First-principles data

Q: What does PET-OMat-S (machine-learned potential) give for intermetallic MoCoCdAl₉ (P-6m2) (remark: without LO-TO splitting)?
A: The highest zone-center phonon frequency is 386 cm⁻¹.

Q: What does PET-MAD-S 1.6 (machine-learned potential) give for Na₂AgBi₃S₆ (sodium silver bismuth sulfide) (C2/m) (remark: without LO-TO splitting)?
A: The highest zone-center phonon frequency is 256 cm⁻¹.

Q: What does PBE+D3(BJ) give for vanadium(IV) sulfide (VS₂) (P-3m1) (remark: without LO-TO splitting)?
A: The highest zone-center phonon frequency is 450 cm⁻¹.
Experiment gives VS2 (P-3m1) a highest zone-centre phonon of 390 cm⁻¹ (powder, 5 K, far-infrared absorption in a CsI pellet).

Q: What does GGA-PBEsol give for ordered Ge₀.₃₇₅Si₀.₆₂₅ (Pmm2) (biaxial ε∥ = +2%, (001) plane) (remark: without LO-TO splitting)?
A: The highest zone-center phonon frequency is 469 cm⁻¹.

Q: What does MACE-MPA-0 (machine-learned potential) give for L12 Pt3Sn (Pm-3m) (at 5 GPa) (remark: without LO-TO splitting)?
A: The highest zone-center phonon frequency is 174 cm⁻¹.

Q: What does PET-OMat-S (machine-learned potential) give for Pb₂CGe (P-4m2) (remark: without LO-TO splitting)?
A: The highest zone-center phonon frequency is 413 cm⁻¹.

Task: estimate the GGA-PBE result for TiGe (titanium germanide) (P6₃mc) (lattice fixed to that of SnGe) (remark: without LO-TO splitting).
Answer: highest zone-center phonon frequency 196 cm⁻¹

Task: estimate the GFN1-xTB (tight binding) result for AgCuCl₂ (silver copper chloride) (P3m1) (biaxial ε∥ = +3.6%, (0001) plane) (remark: without LO-TO splitting).
Answer: highest zone-center phonon frequency 250 cm⁻¹

Q: What does vdW-DF-cx give for hcp Mg (P63/mmc) (remark: without LO-TO splitting)?
A: The highest zone-center phonon frequency is 264 cm⁻¹.
Experimentally, Mg (P63/mmc) has a highest zone-centre phonon of 7.23 THz (hcp, 290 K, Γ3+ mode, from force-constant fit to measured phonon data).

Task: estimate the GFN1-xTB (tight binding) result for titanium(IV) oxide-II (uniaxial strain ε = -0.8% along [001]) (remark: without LO-TO splitting).
Answer: highest zone-center phonon frequency 708 cm⁻¹
As measured, unstrained TiO2 (P42/mnm) has a highest zone-centre phonon of 828 cm⁻¹ (300 K, polarised Raman).

Q: What does SevenNet-l3i5 (machine-learned potential) give for Li4YVO6 (C2) (remark: without LO-TO splitting)?
A: The highest zone-center phonon frequency is 690 cm⁻¹.

Q: What does LDA give for CsPbBr₂Cl (P4/mmm) ((110) plane strained biaxially by +2%, remaining dimensions unchanged) (remark: without LO-TO splitting)?
A: The highest zone-center phonon frequency is 113 cm⁻¹.

Q: What does MACE-MPA-0 (machine-learned potential) give for SrTiRu₂Si₂ (strontium titanium ruthenium silicide) (P4mm) (remark: without LO-TO splitting)?
A: The highest zone-center phonon frequency is 320 cm⁻¹.

Q: What does SevenNet-l3i5 (machine-learned potential) give for intermetallic HfRe₂ (P6₃/mmc) (remark: without LO-TO splitting)?
A: The highest zone-center phonon frequency is 271 cm⁻¹.

Task: estimate the PW91 result for GaInAsBi (R3m) (remark: without LO-TO splitting).
Answer: highest zone-center phonon frequency 220 cm⁻¹

Task: estimate the GGA-PBEsol result for CHf₂O₆ (C222) (remark: without LO-TO splitting).
Answer: highest zone-center phonon frequency 1134 cm⁻¹